First-principles data

Q: What does r²SCAN give for La2PdCu [P4/mmm]?
A: The lowest zone-center optical phonon frequency (negative if imaginary) is 47.54 cm-1.

Q: What does HSE06 give for TiAu4Al [Cmmm]?
A: The average DOS within approximately ±0.2 eV of the Fermi level is 0.174 states/eV per atom.

Task: estimate the N12 result for Na2HgS2 (sodium mercury sulfide) [I4/mmm, tetragonal].
Answer: second-order elastic constant C11 44.45 GPa, second-order elastic constant C12 13.71 GPa, second-order elastic constant C13 7.84 GPa, second-order elastic constant C33 74.50 GPa and second-order elastic constant C44 -1.55 GPa

Q: What does PBEsol give for YAlO3 [Pmc21]?
A: The atomic volume is 10.8 A^3/atom.
In the lab, YAlO3 (P63/mmc) shows a volume of 12.34 Å³/atom (diffraction).

Q: What does optB86b-vdW give for full-Heusler HfNi2Sn [Fm-3m, cubic]?
A: The average DOS within approximately ±0.2 eV of the Fermi level is 0.529 states/eV per atom and the average band velocity magnitude at EF is 4.027 10⁵ m/s.

Task: estimate the MS-B86bl result for MgNiP (magnesium nickel phosphide) [P63/mmc, hexagonal].
Answer: ΔEf -0.50 eV per atom

Task: estimate the EAM (force field) result for the Zr-Ni-Ag-Al compound ZrNiAgAl [P-6m2, hexagonal].
Answer: atomic volume 17.6 A^3/atom

Task: estimate the r²SCAN result for VRh3 [P63/mmc].
Answer: crystal density 11.13 g/cm3, mean distance to the closest neighbouring atom 2.640 Å, unit cell dimension a 5.380 Å, unit-cell parameter c 4.280 Å and ⟨d⟩ from the Rh site to its 12 NNs 2.668 Å

Task: estimate the HSE06 result for the Ti-Mo compound Ti3Mo2 [R-3m, rhombohedral] ((0001) plane strained biaxially by +2%) (remark: without LO-TO splitting).
Answer: highest phonon wavenumber at q = 0 (without LO–TO splitting) 262 cm-1

Task: estimate the PBEsol result for the Ru-Ni-Ag compound RuNi2Ag [R-3m, rhombohedral].
Answer: atomic volume 12.8 A^3/atom

Task: estimate the HSE06 result for PbMg3SeTe3 [P3m1, trigonal].
Answer: ΔEf -0.91 eV per atom

Q: What does r²SCAN give for TlMnF6 (thallium manganese fluoride) [R-3, rhombohedral] (remark: without LO-TO splitting)?
A: The highest phonon wavenumber at q = 0 (without LO–TO splitting) is 495 cm-1.

Q: What does PBEsol give for LaBrClI [Pm, monoclinic] (shear strain of +3.38% between the [100] and [010] directions)?
A: The lowest zone-center optical phonon frequency (negative if imaginary) is 62.46 cm-1.

Task: estimate the r²SCAN result for the Cs-K-In-Pb compound CsKIn2Pb2 [P4mm, tetragonal].
Answer: atomic volume 38.5 A^3/atom

Task: estimate the r²SCAN result for NiAs-type BaO [P63/mmc] (-3% biaxial strain in the (11-20) plane) (remark: without LO-TO splitting).
Answer: highest phonon wavenumber at q = 0 (without LO–TO splitting) 450 cm-1
Experimentally, unstrained BaO (Fm-3m) has a highest zone-centre phonon of 146 cm⁻¹ (infrared TO mode).

Q: What does r²SCAN give for the Nb-Co compound NbCo5 [Cmmm, orthorhombic]?
A: The atomic volume is 11.7 A^3/atom.

Task: estimate the PBEsol result for FrRbK2OI2 [I4mm].
Answer: ΔEf -1.42 eV per atom

Q: What does PET-MAD-S 1.6 (machine-learned potential) give for NaLiSnF6 (sodium lithium tin fluoride) [P312, trigonal]?
A: The ΔEf is -2.96 eV per atom.

Q: What does LDA give for NiAs-type TiSe [P63/mmc] (+2% biaxial strain in the (11-20) plane) (remark: without LO-TO splitting)?
A: The highest phonon wavenumber at q = 0 (without LO–TO splitting) is 268 cm-1.

Q: What does PET-OMat-S (machine-learned potential) give for Sr5MgS6 (strontium magnesium sulfide) [C2/m, monoclinic] (uniaxial [010] strain of -2.4%)?
A: The strain-induced change in total energy is 3.516 meV/atom and the uniaxial stress (tension positive) is -1.798 GPa.

Task: estimate the PET-OMAD-S (machine-learned potential) result for Al3SbTe2 [Immm, orthorhombic].
Answer: Hill shear modulus 34.85 GPa, E_Hill 88.78 GPa, ν_VRH 0.274, vL (polycrystal) 4.563 km/s, transverse elastic wave velocity in the polycrystal 2.547 km/s and Debye temperature from elastic constants 294.4 K

Q: What does SevenNet-0 (machine-learned potential) give for LaLuCu2O2S2 [P4mm] (remark: without LO-TO splitting)?
A: The highest phonon wavenumber at q = 0 (without LO–TO splitting) is 503 cm-1.

Q: What does HISS give for CaMnCr4Se8 (calcium manganese chromium selenide) [F-43m, cubic] (uniaxial [111] strain of -1%)?
A: The net spin moment is 1.21 μB per atom.

Q: What does r²SCAN give for Mg3BN3 (magnesium boron nitride) [P4/mmm, tetragonal] ((001) plane strained biaxially by -1.5%)?
A: The strain-induced change in total energy is 4.577 meV/atom and the mean biaxial stress (tension positive) is -4.732 GPa.